Within PBEsol, HfZr2Pt4Ge4 (space group Immm) (at 2 GPa) (remark: doubtful: the average over energy may be far from the value at the Fermi level itself, and can even change the other way) is found to have an average DOS within approximately ±0.4 eV of the Fermi level of 0.350 states/eV per atom. Within HSE06, MoNb7 (space group I4/mmm, no. 139) is found to have a lowest zone-center optical phonon frequency (negative if imaginary) of 96.55 1/cm. Within PBEsol+DMFT, FeIr2Rh (space group I-4m2) is found to have a maximum long-time d-shell magnetic moment in the paramagnetic phase of 1.644 Bohr magnetons, a highest instantaneous on-site magnetic moment of the d electrons of 2.344 Bohr magnetons and a quasiparticle mass enhancement 1/Z of 2.323. Within HSE06, Ca3SiO (space group Pnma) (at 4.5 GPa) is found to have an a-axis length of 6.518 Å, a unit-cell parameter b of 9.222 Å, a c lattice constant of 6.538 Å, a ρ of 2.777 g/cm³, a mean nearest-neighbor separation of 2.464 Å and a minimum first-shell coordination distance d_min of Si of 3.066 Å. As measured, Ca3SiO (Pnma) has a = 6.666, b = 9.426, c = 6.676 Å (diffraction, on the paper's own axes). Within r2SCAN, GaCoSrO6 (space group P312, no. 149) is found to have a ρ of 4.436 g/cm³, a mean nearest-neighbor separation of 1.910 Å, an a-axis length of 5.016 Å, a c lattice constant of 5.364 Å and an average of the 6 shortest interatomic distances from the Co site of 1.817 Å. Pd3V (space group P63/mmc, no. 194) (+0.75% (0001) biaxial strain) was studied in PBEsol, where its E_strained − E_unstrained equals 1.840 meV/atom and its average in-plane normal stress (+ tensile, − compressive) equals 2.794 GPa. Within HSE06, Ir2ScHf (space group P42/mmc, no. 131) (remark: doubtful: the cells may differ in a second way, such as a distortion that only some of them made, so their differences needn't come from the stated change) is found to have an average DOS within approximately ±0.4 eV of the Fermi level of 0.561 states/eV per atom. Within r2SCAN, ordered Zr0.8Ti0.2Zn (space group P4/mmm, no. 123) is found to have an a-axis length of 3.278 Å, a c lattice constant of 16.50 Å, a ρ of 6.930 g/cm³ and a mean nearest-neighbor separation of 2.825 Å. Cr2HgO4 (space group I41/amd, no. 141) (-2% (100) biaxial strain) was studied in HSE06, where its net magnetization equals 0.00 μB/atom. Within r2SCAN+rVV10, Zn4Pd7NiHf4 (space group P-43m, no. 215) (fixed Hf4NiPd7Sn4 cell) is found to have a calculated band gap of 0.00 eV. Within PBEsol+DMFT, Ni7V (space group Fm-3m, no. 225) is found to have a maximum long-time d-shell magnetic moment in the paramagnetic phase of 0.334 Bohr magnetons, a highest instantaneous on-site magnetic moment of the d electrons of 1.927 Bohr magnetons and a quasiparticle mass enhancement 1/Z of 1.815. Within vdW-DF2, InPd5Zr4 (space group P4/mmm, no. 123) ([110] axis strained uniaxially by -1%) is found to have an average DOS within approximately ±0.2 eV of the Fermi level of 1.066 states/eV per atom. Pb3SnCo8Mn4 (space group Pm-3m, no. 221) ([001] axis strained uniaxially by +0.8%) was studied in r2SCAN, where its net magnetization equals 1.34 μB/atom. Within PBEsol, Cs2IrF6 (space group Fm-3m) (+3% biaxial strain in the (111) plane) is found to have a volume of 20.7 Å^3/atom. Measurements on unstrained Cs2IrF6 (P-3m1) find a volume of 18.78 Å³/atom (296 K, diffraction). Ta2MoOs (space group Fm-3m) (+1.5% biaxial strain in the (111) plane) was studied in PBEsol, where its calculated band gap equals 0.00 eV. Within MACE-MPA-0 (machine-learned potential), Hf3Zr2C4N (space group R3m) is found to have a compression modulus of 274 GPa. Within r2SCAN, InAlGa4N6 (space group Cmmm, no. 65) ([001] axis strained uniaxially by +0.8%) is found to have a volume of 9.9 Å^3/atom. Ga5InBAs7 (space group R3m, no. 160) was studied in PET-OMAD-S (machine-learned potential), where its compression modulus equals 67 GPa. Within PET-OMat-S (machine-learned potential), ordered Tl2Se2.5Te0.5 (space group I4/m, no. 87) (pressurized to 1 GPa) is found to have a volume of 28.0 Å^3/atom. Ni3Ir (space group C2/m, no. 12) was studied in rMS-RPBEl, where its average DOS within approximately ±0.2 eV of the Fermi level equals 1.171 states/eV per atom, its mean magnitude of the group velocity on the Fermi surface equals 2.650 10⁵ m/s, its spin polarisation of the electronic states near the Fermi level equals -29.84 % and its highest spin moment of any atom equals 0.763 Bohr magnetons. Within r2SCAN, Ca2Ni2GaSn3 (space group Cm) (at 0.5 GPa) is found to have a volume of 20.5 Å^3/atom. CaZnSe2 (space group I-42d) was studied in WC, where its electron band mass equals 0.18 m_e. KRbCl2F12 (space group R-3, no. 148) was studied in PBEsol, where its volume equals 15.0 Å^3/atom. ZrGeO4 (space group Cmmm, no. 65) was studied in LDA (remark: without LO-TO splitting), where its highest optical phonon frequency at Γ equals 799 1/cm. In experiments on ZrGeO4 (I41/a), the highest zone-centre phonon is 802 cm⁻¹ (powder, Raman spectroscopy). tetragonal zircon BiVO4 (space group I41/amd) was studied in LAK, where its electron band mass equals 1.45 m_e. Li2SiSO6 (space group R3, no. 146) was studied in PBEsol, where its static dielectric constant equals 9.6. Within PBEsol, AgNCO (space group R3m, no. 160) is found to have a static dielectric constant of 6.6. Within r2SCAN, InGaSTe (space group Ima2) (at 1.5 GPa) is found to have a volume of 26.3 Å^3/atom. Sc2SSe2 (space group R3m) was studied in rev-vdW-DF2, where its lowest zone-center optical phonon frequency (negative if imaginary) equals 74.92 1/cm. Within HSE06, AlIn2N2Sb (space group P3m1, no. 156) (remark: doubtful: it includes the strain energy of another functional's geometry) is found to have a formation enthalpy of -0.10 eV atom⁻¹. Within HSE06, Pb5STe2Se2 (space group Imm2, no. 44) ([010] axis strained uniaxially by +1.5%) is found to have a calculated band gap of 0.82 eV. Within mBEEF, Cs2NaFeBr6 (space group Fm-3m) (remark: not the ground state) is found to have a volume of 33.9 Å^3/atom.